Crystal  Space group  System  Theory  Remark  Result  expt.
tetragonal CZTSe (Cu<sub>2</sub>ZnSnSe<sub>4</sub>)  I-42m, tetragonal  silicon-for-selenium substitution, 1 of 16 replaced  LDA  -  theoretical ε(lowest unoccupied) − ε(highest occupied) 0.000 eV  -
Pb2SnS2Se  Pm  P substituting for S (site 4 of 4), 1 in 8  PBEsol  -  substitution energy 1.42 eV  -
triclinic Zn<sub>3</sub>AsPO<sub>8</sub>  P1, triclinic  -  SevenNet-l3i5 (machine-learned potential)  -  bulk modulus K 69 GPa  -
Ba2HoNbO6  Fm-3m  (110) surface, 8.9 Å film  PBEsol  -  highest spin magnetic moment among all atomic sites 3.919 Bohr magnetons  -
cubic dimanganese arsenide (Mn<sub>2</sub>As)  F-43m, cubic  (110)-oriented surface, 3.9 Å thick film  HSE06  -  electronic DOS in a window of about ±0.2 eV centered on the Fermi energy 0.285 states/eV per atom; spin polarisation near the Fermi level -44.57 %; highest spin magnetic moment among all atomic sites 4.042 Bohr magnetons  -
hexagonal NiRu<sub>3</sub>(11-20) surface  P-6m2, hexagonal  4.0 Å thick film  r2SCAN  -  mean nearest-neighbour distance 2.404 Å; film thickness (nucleus to nucleus) 2.472 Å; closest atom–atom distance 2.289 Å  -
Ni2Co3Cu3Al8  Amm2  -  r2SCAN  -  average nearest-neighbor distance around Co (CN = 8) 2.496 Å  -
hexagonal SnNi<sub>2</sub>Zr(10-10) surface  P6<sub>3</sub>/mmc, hexagonal  11.0 Å thick film  HSE06  -  electronic DOS in a window of about ±0.2 eV centered on the Fermi energy 0.500 states/eV per atom  -
In<sub>2</sub>Rh  -  (10-10)-oriented film, about 13 Å thick, with gallium in place of the outermost indium  PBEsol  -  mean nearest-neighbour distance 2.625 Å; distance between the outermost atomic planes 10.65 Å; nearest-neighbor distance between a substituted site and the rest of the film 2.458 Å  -
orthorhombic Pt<sub>2</sub>YGe(110) surface  Pnma, orthorhombic  7.6 Å thick film  HISS  -  work function φ 4.33 eV  -
tetragonal STO  I4/mcm, tetragonal  lead-for-titanium substitution, 1 of 8 replaced  r2SCAN  -  substitution energy 8.43 eV  -
monoclinic Ir<sub>6</sub>Hf<sub>5</sub>Mg  C2/m, monoclinic  -  r2SCAN  -  electronic DOS in a window of about ±0.4 eV centered on the Fermi energy 0.522 states/eV per atom  -
rhombohedral V<sub>3</sub>N<sub>2</sub>  R-3c, rhombohedral  neutral native nitrogen interstitial, V-rich limit, 40-atom supercell  r2SCAN+rVV10  -  energy of formation 2.22 eV  -
CuCNS  P63mc  Sn substituting for S, 1 in 8  HSE06  doubtful  theoretical largest energy gap near the Fermi level 1.006 eV; total spin moment m<sub>s</sub> of the cell 0.500 Bohr magnetons; highest spin magnetic moment among all atomic sites 0.152 Bohr magnetons  undoped CuCNS (P63mc): band gap 3.6 eV
tetragonal NbYSi  P4/nmm, tetragonal  -  PET-OMat-S (machine-learned potential)  -  volume per atom 20.9 Å3/atom  -
ZnAgHf  -  (11-20)-oriented film, about 9 Å thick, with gold in place of the outermost silver  r2SCAN  -  electronic DOS in a window of about ±0.2 eV centered on the Fermi energy 0.881 states/eV per atom  -
orthorhombic In<sub>6</sub>Rh<sub>4</sub>Sc<sub>5</sub>Hf  Amm2, orthorhombic  -  PBEsol+DMFT  -  largest long-lived d-shell local moment in the paramagnetic state 0.029 Bohr magnetons; largest instantaneous d-shell magnetic moment 1.178 Bohr magnetons; quasiparticle mass renormalisation 1.021  -
tetragonal V<sub>2</sub>TaTiGe<sub>2</sub>  P4mm, tetragonal  -  r2SCAN  -  a 3.573 Å; unit-cell edge length c 7.071 Å  -
tetragonal GaIn<sub>2</sub>Zr  P4/mmm, tetragonal  neutral indium on the gallium site, 32-atom simulation cell  r2SCAN  -  electronic DOS in a window of about ±0.4 eV centered on the Fermi energy 0.405 states/eV per atom  -
cubic CoRhMnTi(110) surface  F-43m, cubic  8.4 Å thick film  BEEF-vdW  doubtful  net spin moment 1.06 μB/atom  -
rhombohedral Ni<sub>3</sub>IrSc<sub>2</sub>  R-3m, rhombohedral  -  SOGGA  -  formation energy from the elements -0.61 eV/atom  -
triclinic HgTeCl  P-1, triclinic  -  r2SCAN+D3(BJ)  -  volume per atom 31.3 Å3/atom  -
tetragonal Pb<sub>2</sub>OF<sub>2</sub>(100) surface  P4<sub>2</sub>/nmc, tetragonal  16.3 Å thick film  PBEsol  -  electron affinity 3.37 eV  -
cubic Zn<sub>3</sub>Ni<sub>12</sub>Ge  Im-3m, cubic  -  r2SCAN  -  electronic DOS in a window of about ±0.4 eV centered on the Fermi energy 0.777 states/eV per atom; spin polarisation near the Fermi level -51.57 %; highest spin magnetic moment among all atomic sites 0.417 Bohr magnetons  -
rhombohedral AlGaAsSb(11-20) surface  R3m, rhombohedral  6.3 Å thick film  HSE03  -  theoretical bandgap 0.58 eV  -
Y2ZrPd9  P4/mmm  neutral Y interstitial, 24-atom cell  PBEsol  -  electronic DOS in a window of about ±0.4 eV centered on the Fermi energy 0.189 states/eV per atom  -
monoclinic AsP  P2/m, monoclinic  2D form, 2-layer-thick film  r2SCAN+D3(BJ)  -  IP 5.55 eV  -
Pb3SSeTe  C2/m, monoclinic  (100) surface plane, 13.0 Å thick film  r2SCAN  -  theoretical bandgap 0.92 eV  -
orthorhombic CaBaGe(100) surface  Pnma, orthorhombic  8.5 Å thick film  HSE06  -  theoretical bandgap 0.00 eV  -
monoclinic Ti<sub>2</sub>CoS<sub>4</sub>(100) surface  C2/m, monoclinic  5.5 Å thick film  HSE06  doubtful  work function φ 3.13 eV  -
trigonal Ni<sub>2</sub>Co<sub>3</sub>Rh(11-20) surface  P3m1, trigonal  7.6 Å thick film  HSE06  doubtful: the run may have ended in a false, metastable or unconverged electronic or spin state  work function φ 4.27 eV  -
triclinic Os<sub>3</sub>Ag<sub>3</sub>K<sub>3</sub>I<sub>2</sub>Cl<sub>16</sub>  P1, triclinic  far configuration  PBEsol  -  total spin moment m<sub>s</sub> of the cell 6 Bohr magnetons; highest spin magnetic moment among all atomic sites 1.119 Bohr magnetons; pair association energy (negative favors association) -0.002 eV  -